| formula | symmetry | system | theory | remark | maximum zone-center phonon frequency (no LO-TO splitting) [cm⁻¹] | measured |
|---|---|---|---|---|---|---|
| lonsdaleite (carbon) | - | (0001) in-plane biaxial strain of -1% | DFT-PBEsol | without LO-TO splitting | 1351 | unstrained C (diamond, Fd-3m): highest zone-centre phonon 1333 cm⁻¹ (single crystal, confocal micro-Raman) |
| MoO9W2 | P-3m1, trigonal | - | PET-OMat-S (machine-learned potential) | without LO-TO splitting | 981 | - |